Calculated properties

## Ac2SeSBr2 in P-4m2, tetragonal, (001) plane strained biaxially by +1.5%
DFT-PBEsol results
cell volume per atom: 33 Å^3/atom

## cubic Mg2Si, [001] axis strained uniaxially by +1.2%
r2SCAN+rVV10 results
calculated bandgap energy: 0.4 eV
lab value: unstrained Mg2Si (Fm-3m): band gap = 0.78 eV (0 K)

## ScAs3S6 in R3m, rhombohedral, fixed ScAs3Se6 cell
r2SCAN+D3(BJ) results
remark: without LO-TO splitting
top zone-centre optical mode: 344 cm^-1

## Rh2CoTi3 in P4/mmm, tetragonal
DFT-PBEsol results
heat of formation: -0.6 eV per atom

## PbBrI in R-3m, -1% biaxial strain in the (0001) plane
HSE06+D3 results
calculated Eg (direct): 2.945 eV
strain energy per atom: 0.756 meV per atom
average of the two in-plane principal stresses (tension taken as positive): -0.296 GPa

## orthorhombic VInO4, shear strain of +0.75% between the [010] and [001] directions
hybrid DFT (HSE06) results
calculated bandgap energy: 4.8 eV

## PdRhMg4 in P4/mmm, tetragonal
DFT-PBEsol results
calculated bandgap energy: 0.0 eV

## Au5Sr in F-43m, cubic
WC results
calculated bandgap energy: 0.0 eV

## marshite (CuI)
DFT (LDA) results
remark: without LO-TO splitting
top zone-centre optical mode: 156 cm^-1
lab value: highest zone-centre phonon = 133 cm⁻¹ (single crystal, 80 K, Raman)

## HgCd3S2Se2 in R3m, rhombohedral
Stillinger-Weber (force field) results
bulk modulus: 59 GPa

## ScGaCO in R-3m, on the lattice of ScAlCO
DFT-PBEsol results
remark: without LO-TO splitting
top zone-centre optical mode: 676 cm^-1

## AlSn2Mn3 in Cmmm, orthorhombic
DFT (r2SCAN) results
remark: not the ground state; without LO-TO splitting
top zone-centre optical mode: 264 cm^-1

## Al2Ga2TiO8 in C2/m
r2SCAN+rVV10 results
cell volume per atom: 11 Å^3/atom

## NbZr2HfN4 in P3m1, trigonal
PET-OMat-S (machine-learned potential) results
cell volume per atom: 12 Å^3/atom

## TaTiP in Pmmn, orthorhombic, fixed TiVP cell
hybrid DFT (HSE06) results
N(E) within ~0.2 eV of EF: 0.358 states/eV per atom

## Sr2CAs2BrI in Cm, monoclinic
HISS+SOC results
calculated bandgap energy: 1.8 eV